* wurtzite SiGe (space group P63mc), +2.4% uniaxial strain along [11-20], other dimensions held: GFN1-xTB (tight binding) (remark: without LO-TO splitting) highest zone-center phonon frequency 320 cm⁻¹ [lab value: Si0.5Ge0.5 (diamond-type random alloy, Fd-3m): highest zone-centre phonon 490 cm⁻¹ (film, 300 K, Raman scattering)]